Computed values

- Ag₂BaSi₂ (No. 139), no spin: r2SCAN meta-GGA calculated band gap 0.0 eV
- LiNaS (No. 129): HSE06 hybrid DFT calculated band gap 4.3 eV
- Be₂Ni₃Mg (No. 191): r2SCAN meta-GGA calculated band gap 0.0 eV
- Ca2(SeO3)(SeO4) (P-1): r2SCANh calculated band gap 5.3 eV
- FrIF (No. 14): HSE06 hybrid DFT calculated band gap 3.1 eV
- SnCo₄Hf (No. 216): r2SCAN meta-GGA calculated band gap 0.0 eV
- CrRbF₃ (No. 152): r2SCAN+U+rVV10 calculated band gap 1.3 eV
- Li3PO2F4 (Amm2): HSE06 hybrid DFT calculated band gap 8.4 eV
- Rb2NaRhBr6 (P-3m1): HSE06 hybrid DFT calculated band gap 3.0 eV
- FeCsO₂ (No. 46): HSE06 hybrid DFT calculated band gap 4.9 eV
- FeO₂H₂Cl (No. 12): r2SCAN+rVV10 calculated band gap 2.0 eV
- delafossite CuScO2 (R-3m): DFT (PBE) calculated band gap 2.2 eV; vs experimental value: optical gap = 3.88 eV (3-layer polytype, powder, UV-vis absorption spectra)
- Ra2Ba3Br10 (Amm2): r2SCAN+rVV10 calculated band gap 4.2 eV
- CdCaF₄ (No. 166): HSE06 hybrid DFT calculated band gap 6.1 eV
- SnGaSr (No. 194): r2SCAN+rVV10 calculated band gap 0.0 eV
- CrFe₃O₆ (No. 155): r2SCAN+U calculated band gap 2.2 eV
- PdRhLiAs (No. 129): r2SCAN meta-GGA calculated band gap 0.0 eV
- LuMnSi2 (I41/amd): r2SCAN meta-GGA calculated band gap 0.0 eV
- Pb₃BaO₃Cl₂ (No. 1): HSE06 hybrid DFT calculated band gap 3.5 eV
- La2Cu2O5 (Pbam): r2SCAN meta-GGA calculated band gap 0.8 eV
- TlBS₃ (No. 14): HSE06 hybrid DFT calculated band gap 2.5 eV
- AlSr₂SbO₆ (No. 225): HSE06 hybrid DFT calculated band gap 4.1 eV
- SnIrZrLi (No. 216), start: r²SCAN: GW (G₀W₀@r2SCAN) calculated band gap 2.0 eV
- Pt₆LiB (No. 148): r2SCAN meta-GGA calculated band gap 0.0 eV
- 6H-PbI₂ (No. 156): G0W0 with spin-orbit coupling calculated band gap 2.6 eV; vs experimental value: PbI2 (P-3m1): band gap = 2.55 eV
- BiRhSe2S (Pnma): HSE06 hybrid DFT calculated band gap 1.0 eV
- WCrBa₂O₆ (No. 225): r2SCAN meta-GGA calculated band gap 0.0 eV
- AlSiO2(PO4) (I222): DD-r2SCANH calculated band gap 10.8 eV
- MgCuTlSe₂ (No. 119): HSE06 hybrid DFT calculated band gap 1.9 eV
- Lu₃SeSF₅ (No. 160): G0W0 with spin-orbit coupling calculated band gap 4.2 eV
- Au₂Hf (No. 139), no spin: r2SCAN meta-GGA calculated band gap 0.0 eV
- VTaO₅ (No. 129): r2SCAN meta-GGA calculated band gap 2.2 eV